{"formula": "CsYCdSe3", "sg": "Cmcm", "case": "+2% biaxial strain in the (010) plane", "xc": "PET-OMAD-S (machine-learned potential)", "average volume per atom [Å^3/atom]": 31.3, "lab value": "unstrained CsYCdSe3 (Cmcm): volume = 30.91 Å³/atom (153 K, diffraction)"}
{"formula": "ordered Ta0.5Nb0.5C", "sg": "P4/mmm", "xc": "r²SCAN", "electronic DOS in a window of about ±0.2 eV centered on the Fermi energy [states/eV per atom]": 0.323, "average vF [10⁵ m/s]": 8.962, "Voigt–Reuss–Hill shear modulus [GPa]": 208.9, "Hill Young's modulus EH [GPa]": 516.4, "elastic stiffness c11 [GPa]": 586.6, "elastic stiffness c12 [GPa]": 230.0}
{"formula": "PtS2", "case": "nanosheet, in-plane εxx = εyy = +1%", "xc": "r²SCAN", "remark": "doubtful: the k-points may have missed a band edge, or a crossing of bands", "me* [m₀]": 0.38}
{"formula": "HfO2", "sg": "P-3m1", "case": "+1.8% shear strain between [11-20] and [0001]", "xc": "PET-OMat-S+D3(BJ) (machine-learned potential)", "E_strain [meV per atom]": 0.123, "shear stress σs [GPa]": 0.137}